Calculations on As1 B1 In2 P2 [#119] with PBEsol yield a near-Fermi-level density of states (DOS, window half-width ≈ 0.2 eV) of 0.076 states/eV per atom, a Voigt–Reuss–Hill shear modulus of 32.32 GPa, a polycrystalline Young's modulus (Hill) of 85.43 GPa, an elastic modulus C11 of 119.2 GPa, an elastic modulus C12 of 49.72 GPa and an elastic modulus C13 of 61.54 GPa.
With r2SCAN, we obtain for Cs2AgSbBr6 double perovskite [Fm-3m] a crystal density of 4.569 g/cc, a mean nearest-neighbor separation of 3.037 Å, a lattice parameter a of 11.23 Å and a ⟨d_NN⟩ (Sb site, 6-fold coordination) of 2.802 Å. As measured, Cs2AgSbBr6 (Fm-3m) has a = 11.158 Å (single crystal, single-crystal X-ray diffraction).
With PBEsol, we obtain for In2AlPAs2 [I-4m2] a polycrystalline shear wave velocity of 2.609 km s⁻¹ and a Debye temperature Θ_D from the average sound velocity of 294.6 K.
Calculations on Be1 S2 Zn1 [#156] with rSCAN yield a volume of 17 Å³ per atom.
Calculations on AlB2-type MgB2 [#191] (-1.5% [11-20] uniaxial strain) with PET-OMat-S (machine-learned potential) yield a strain energy E_s of 2.908 meV per atom and a uniaxial stress σ (positive in tension) of -6.342 GPa.
With SevenNet-0 (machine-learned potential), we obtain for ordered Hf0.5Zr0.5C [#166] a volume of 13 Å³ per atom.
With PBEsol, we obtain for Cu1 Sn3 [#123] a c-axis resistivity–mean free path product of 8.427 10⁻¹⁶ Ω m².
With r2SCAN, we obtain for ordered Mg0.5Hg0.5S [#115] (biaxial ε_∥ = -2%, (001) plane) a calculated smallest direct gap of 1.629 eV.
With PBE, we obtain for rocksalt TlCl a Voigt–Reuss–Hill shear modulus of 7.01 GPa, a polycrystalline Young's modulus (Hill) of 18.65 GPa, an elastic modulus C11 of 37.00 GPa, an elastic modulus C12 of 9.05 GPa and an elastic modulus C44 of 4.24 GPa. Experimentally, TlCl (CsCl type, Pm-3m) has a shear modulus of 9.24 GPa (300 K, Hill average from single-crystal constants, ultrasonic pulse). Experimentally, TlCl (Pm-3m) has a Young's modulus of 24 GPa.
With PBE, we obtain for KSe3Br [R3m] a lowest zone-center optical phonon frequency (negative if imaginary) of -31.93 1/cm.
Calculations on CaF2-type PtGa2 (+1.12% [110]/[001] shear strain) with PET-OMat-S (machine-learned potential) yield a strain energy E_s of 0.154 meV per atom and a shear stress τ of 0.244 GPa.
Calculations on hexagonal InN (biaxial ε_∥ = -1.5%, (0001) plane) with GFN1-xTB (tight binding) yield a strain energy E_s of 3.295 meV per atom and an avg. in-plane stress (+ = tension) of -2.046 GPa.
With GW (G₀W₀@PBE), we obtain for hexagonal diamond Si [P63/mmc] (at 4 GPa) a calculated smallest direct gap of 1.750 eV. In the lab, Si (Fd-3m) at ambient pressure shows a smallest direct gap of 3.4 eV (298 K, at Γ).
Calculations on zinc-blende ZnSe [F-43m] (+0.8% biaxial strain in the (001) plane) with PBEsol yield a crystal density of 5.316 g/cc, a mean nearest-neighbor separation of 2.447 Å, a distance from selenium to the closest atom in its first coordination shell of 2.447 Å, a longest Se bond length in the first coordination shell of 2.447 Å and a strain perpendicular to the (001) plane of -0.960 %. In experiments on unstrained ZnSe (F-43m), the density is 5.26 g/cm³ (theoretical density).
Calculations on rock-salt KBr [Fm-3m] with PBEsol yield a volume of 35 Å³ per atom. In the lab, it shows a volume of 35.69 Å³/atom (diffraction).
Calculations on zincblende CdS [#216] (at p = 0.5 GPa) with Stillinger-Weber (force field) yield a volume of 25 Å³ per atom. Measurements on CdS (F-43m) at ambient pressure find a volume of 24.81 Å³/atom (diffraction).